DFT results

EAM (force field) predicts that Fe8Co7Ni [P4/mmm] (-3% biaxial strain in the (001) plane) has a volume per atom of 11.2 Å^3/atom.
PBE+D3 predicts that 1T-SnSe2 [P-3m1] (-1% uniaxial strain along [1-100]) has a volume per atom of 26.4 Å^3/atom. Experiment gives unstrained SnSe2 (P-3m1) a volume of 25.74 Å³/atom (diffraction).
GGA-PBEsol gives ilmenite-type ZnSnO3 [R-3] a volume per atom of 11.4 Å^3/atom.
GGA-PBEsol gives Fe6PtAu [P4/mmm] (+0.75% uniaxial strain along [110]) a volume per atom of 12.6 Å^3/atom.
GGA-PBEsol gives CSi$_3$ [No. 156] (+1% isotropic strain within the (0001) plane) a volume per atom of 14.8 Å^3/atom.
GGA-PBE predicts that LuGa$_3$Te$_4$ [No. 97] has a volume per atom of 26.8 Å^3/atom.
r²SCAN gives Ca$_3$GeO [No. 74] a volume per atom of 20.9 Å^3/atom. Experimentally, Ca3GeO (Pm-3m) has a volume of 21.14 Å³/atom (diffraction).
MACE-MPA-0 (machine-learned potential) gives Heusler MnPd2Sb [Fm-3m] (-0.8% uniaxial strain along [001]) a volume per atom of 17.0 Å^3/atom. Experiment gives unstrained MnPd2Sb (Fm-3m) a volume of 16.48 Å³/atom (diffraction).
SevenNet-l3i5 (machine-learned potential) predicts that MnNi$_3$O$_4$ [No. 10] has a volume per atom of 9.9 Å^3/atom.
LDA gives rock-salt TiN [Fm-3m] (+1.5% biaxial strain in the (001) plane) a volume per atom of 9.3 Å^3/atom. Experiment gives unstrained TiN (Fm-3m) a volume of 9.49 Å³/atom (diffraction).
GGA-PBEsol gives VNbCN [No. 156] (+1.5% isotropic strain within the (0001) plane) a volume per atom of 9.8 Å^3/atom.
optB88-vdW predicts that cubic perovskite BZO (+2% isotropic strain within the (111) plane) has a volume per atom of 15.6 Å^3/atom. When unstrained BaZrO3 (Pm-3m) is measured, the volume is 14.73 Å³/atom (diffraction).
GGA-PBE predicts that Ga2AlP2As [P3m1] (-2.4% biaxial strain in the (0001) plane) has a volume per atom of 20.9 Å^3/atom.
SevenNet-0 (machine-learned potential) predicts that SnSi11 [C222] has a volume per atom of 16.4 Å^3/atom.
GGA-PBEsol gives RuCuAl2 [P4/mmm] (-1% biaxial strain in the (100) plane) a volume per atom of 13.0 Å^3/atom.
GGA-PBEsol predicts that Sr2ZrHfO6 [P4/mmm] has a volume per atom of 13.9 Å^3/atom.
revPBE gives In2GaSbAs2 [Imm2] a volume per atom of 30.9 Å^3/atom.
rigid-ion Morse (force field) gives BaSrZrTiO6 [Pmm2] (+3% biaxial strain in the (001) plane) (remark: doubtful) a volume per atom of 14.2 Å^3/atom.
r²SCAN gives LiCdH$_2$ [No. 123] (under 10 GPa pressure) a volume per atom of 10.1 Å^3/atom.
SCAN predicts that platinum silicide [No. 198] has a volume per atom of 14.6 Å^3/atom. In experiments on PtSi (Pnma), the volume is 14.79 Å³/atom (diffraction).
GGA-PBE gives ordered CdSe$_{0.5}$Te$_{0.5}$ [No. 156] a volume per atom of 33.0 Å^3/atom.
GGA-PBE gives TaNbRu5Co [Pmm2] a volume per atom of 14.3 Å^3/atom.
MACE-MPA-0 (machine-learned potential) gives ordered Ge$_{0.875}$Sn$_{0.125}$ [No. 8] a volume per atom of 24.9 Å^3/atom.
PET-OMAD-S (machine-learned potential) predicts that Ti$_3$WGe$_3$Si$_5$ [No. 3] has a volume per atom of 14.2 Å^3/atom.
GGA-PBEsol predicts that cubic LuCu$_5$ (-2% isotropic strain within the (001) plane) has a volume per atom of 13.4 Å^3/atom.
MACE-MPA-0 (machine-learned potential) predicts that AgZn [No. 123] (Cmmm starting structure) (remark: doubtful) has a volume per atom of 16.1 Å^3/atom. Experiment gives AgZn (Pm-3m) a volume of 15.72 Å³/atom (diffraction).
GGA-PBE gives CsCl-type SnSb [Pm-3m] a volume per atom of 27.2 Å^3/atom. As measured, SnSb (Fm-3m) has a volume of 28.79 Å³/atom (diffraction).
GGA-PBE predicts that Cu$_2$NiAg [No. 216] (under 10 GPa pressure) has a volume per atom of 12.4 Å^3/atom.
GGA-PBEsol gives Li$_5$SbO$_5$ [No. 12] (under uniaxial strain of +3% in the [001] direction) a volume per atom of 9.9 Å^3/atom. In the lab, unstrained Li5SbO5 (C2/m) shows a volume of 9.64 Å³/atom (diffraction).
SevenNet-0 (machine-learned potential) predicts that Ca$_2$TiMnO$_6$ [No. 225] (remark: not the ground state) has a volume per atom of 11.3 Å^3/atom.
CHGNet 0.3.0+D3(BJ) (machine-learned potential) predicts that stannic oxide [No. 186] (+4.5% isotropic strain within the (0001) plane) has a volume per atom of 13.2 Å^3/atom. In experiments on unstrained SnO2 (P42/mnm), the volume is 11.92 Å³/atom (diffraction).
GGA-PBE gives AgIn [P-6m2] (+2.25% uniaxial strain along [11-20]) a volume per atom of 21.5 Å^3/atom.